Calculated properties

1. MnCoTe2S2 (Pm, no. 6): GGA-PBE net magnetization 0.29 μB per atom
2. ordered Cs0.5Rb0.5GaBr0.5Cl2.5 (Imm2, no. 44): GGA-PBEsol ΔEf -1.42 eV per atom
3. ZnTiWO6 (Cm): GGA-PBE (remark: doubtful) mh* (harmonic average over directions) 1.836 m0
4. Li2MnV3O8 (R3m, no. 160), P = 4 GPa: GGA-PBE (remark: doubtful: the gap is so narrow that the bands may be inverted) effective mass of electrons 1.71 m0
5. CuSnTeSe (R3m, no. 160): GGA-PBE density ρ 6.851 g/cm3, average nearest-neighbour interatomic distance 2.780 Å, lattice parameter a 4.067 Å, unit-cell edge length c 19.73 Å, mean Cu-site bond distance (CN = 6) 2.742 Å
6. AgBiO2 (R-3m, no. 166): r²SCAN calculated energy gap 1.04 eV
7. NaCl-type LuSe: GGA-PBE (remark: without LO-TO splitting) highest Γ-point phonon frequency 178 cm-1
8. wurtzite GaN, +2.4% biaxial strain parallel to (10-10), zero out-of-plane strain: HSE06@PBE calculated energy gap 2.44 eV [experiment: unstrained GaN (2H, P63mc): band gap = 3.39 eV (direct)]
9. NbMoN (P3m1): GGA-PBEsol N(E) within ~0.2 eV of EF 0.598 states/eV per atom, mean Fermi velocity ⟨vF⟩ 5.497 10⁵ m/s, G_VRH 105.0 GPa, E_Hill 277.6 GPa, single-crystal elastic constant C11 396.5 GPa, single-crystal elastic constant C12 130.2 GPa
10. InSe, two-dimensional (2D) nanosheet, under an in-plane biaxial strain of +1.5%: GGA-PBE E_vac − E_CBM 4.75 eV
11. ZrVN2 (P4/mmm, no. 123), P = 2.5 GPa: GGA-PBEsol net magnetization 0.20 μB per atom
12. Cd4CuGaO6 (P2/m): GGA-PBEsol lattice parameter a 5.553 Å, b lattice parameter 3.283 Å, unit-cell edge length c 7.979 Å, density ρ 7.770 g/cm3, average nearest-neighbour interatomic distance 2.122 Å, conventional unit cell angle β 93.97 °
13. Ge3Pb2C3 (P3m1, no. 156): PET-OMat-S (machine-learned potential) ΔEf 0.86 eV per atom
14. ordered Zn0.25Hg0.75Se0.25Te0.75 (P4/mmm, no. 123): GGA-PBEsol density ρ 9.315 g/cm3, average nearest-neighbour interatomic distance 2.923 Å, lattice parameter a 5.846 Å, unit-cell edge length c 5.889 Å, mean Zn-site bond distance (CN = 6) 2.930 Å
15. PbHgS2 (P3m1): GGA-PBEsol ΔEf -0.24 eV per atom
16. MgAl (P2/m, no. 10): GGA-PBEsol cell volume per atom 19.3 Å3/atom
17. Sc3In2Al3N8 (C2/m), C2/m order with 67% unlike pairs: GGA-PBEsol energy relative to the C2/m ordering with 33% unlike pairs 12.89 meV per atom
18. Pt3NiGe2Si2 (Pm, no. 6): PET-OMat-S (machine-learned potential) (remark: without LO-TO splitting) highest Γ-point phonon frequency 345 cm-1
19. Na2LiSbO4 (P-6m2, no. 187): r²SCAN+D3(BJ) cell volume per atom 12.5 Å3/atom
20. α-Sn (Fd-3m), at 6 GPa: GFN1-xTB (tight binding) cell volume per atom 31.6 Å3/atom [experiment: Sn (Fd-3m) at ambient pressure: volume = 34.19 Å³/atom (diffraction)]
21. Y5CoSb3 (P63/mcm): GGA-PBE ΔEf -0.81 eV per atom
22. Ge4SeTe3 (C2/m), at 4 GPa: r²SCAN lattice parameter a 13.52 Å, b lattice parameter 4.078 Å, unit-cell edge length c 7.030 Å, density ρ 6.542 g/cm3, average nearest-neighbour interatomic distance 2.842 Å, shortest Se–neighbor distance in the first coordination shell 2.803 Å
23. ordered SnS1.5Se0.5 (Ima2, no. 46), under biaxial strain of -0.5% in the (001) plane: GGA-PBE d_max from Sn to its first coordination shell 2.714 Å, out-of-plane strain normal to (001) 0.259 %
24. Pb3ZrTi2O9 (Pm, no. 6): GGA-PBEsol shortest Ti–neighbor distance in the first coordination shell 1.751 Å
25. AlP (P6_3/mmc, no. 194): GGA-PBE ΔEf -0.36 eV per atom [experiment: AlP (F-43m): formation enthalpy = -39.8 kcal/mol, or -0.863 eV/atom (298 K)]
26. GaBN2 (P3m1, no. 156): GGA-PBEsol calculated energy gap 3.32 eV
27. LaLuTaNbO8 (P2, no. 3), under biaxial strain of +2% in the (010) plane: r²SCAN lattice parameter a 5.282 Å, b lattice parameter 5.462 Å, unit-cell edge length c 5.479 Å, density ρ 7.561 g/cm3, average nearest-neighbour interatomic distance 1.999 Å, shortest Nb–neighbor distance in the first coordination shell 1.867 Å
28. Pb2InVO6 (Pmm2, no. 25), under biaxial strain of -1% in the (001) plane: rev-vdW-DF2 d_max from O to its first coordination shell 2.346 Å, out-of-plane strain normal to (001) 1.417 %
29. CuGaSiO4 (Cc, no. 9): HSE calculated energy gap 1.81 eV
30. Ta2NbCN2 (Pm, no. 6): r²SCAN+rVV10 N(E) within ~0.2 eV of EF 0.208 states/eV per atom
31. CSi9 (I-4, no. 82), shear strain of +4.5% between the [100] and [001] directions: r²SCAN average nearest-neighbour interatomic distance 2.128 Å, shortest Si–neighbor distance in the first coordination shell 1.928 Å, d_max from Si to its first coordination shell 2.388 Å
32. CeOSe (F-43m, no. 216): DFT-LDA (remark: doubtful) ε∞ (isotropic average) 13.80, static refractive index n(0) averaged over directions 3.715